At the HSE06 level, Tl2IBr (P4/mmm) shows a calculated E_g of 2.3 eV. At the r2SCAN level, Mg2GaSbO6 (R3) shows a formation energy per atom of -2.3 eV atom⁻¹. According to PBEsol, fully quasi-harmonic, rock-salt YS has a fully quasi-harmonic average linear thermal expansivity at room temperature using the PBEsol functional of 11.7 ppm/K. According to r2SCAN, of the electrons alone, at long wavelengths, Hg2Sb3I (C2/c) has an optical birefringence of 0.331 and an optical refractive index of 3.775. At the harmonic phonons (r2SCAN+U, with PBEsol+U's Born charges) level, monoclinic MnLiO2 shows a r2SCAN+U frequency of the lowest zone-center optical mode (imaginary reported as negative) of 132 cm⁻¹, a r2SCAN+U maximum zone-center phonon frequency without the nonanalytic correction of 609 cm⁻¹, a r2SCAN+U frequency of the lowest cell-doubling zone-boundary phonon (imaginary modes listed as negative) of 77 cm⁻¹, a frequency of the most unstable phonon mode from r²SCAN+U (negative, or 0 if all modes are stable) of 0 cm⁻¹, a maximum phonon frequency (r2SCAN+U) of 723 cm⁻¹ and an average vibrational frequency from r2SCAN with a Hubbard U correction of 361 cm⁻¹. As measured, MnLiO2 (Pmmn) has a highest zone-centre phonon of 657 cm⁻¹ (powder, Raman). At the r2SCAN level, BaSr2Cu6Al3 (P-3m1) shows a magnetic moment per atom of 0.0 Bohr magnetons per atom. According to r2SCAN+rVV10, BiSnMgBa (I4/mmm) has a mean atomic volume of 33 Å3/atom. At the HSE06 level, Ge3P2 (C2/m) shows a calculated smallest valence-to-conduction band separation at the same k-point of 1.51 eV. At the HSE06 level, BaAgP3O9 (P212121) shows a calculated smallest valence-to-conduction band separation at the same k-point of 5.15 eV. At the r2SCAN level, ThCuKSe3 (Cmcm) shows a formation energy per atom of -1.5 eV atom⁻¹. At the r2SCAN level, PtPdNa2H6 (Fm-3m) shows a magnetic moment per atom of 0.0 Bohr magnetons per atom. At the r2SCAN level, BeThB5 (P4mm) shows a formation energy per atom of -0.4 eV atom⁻¹.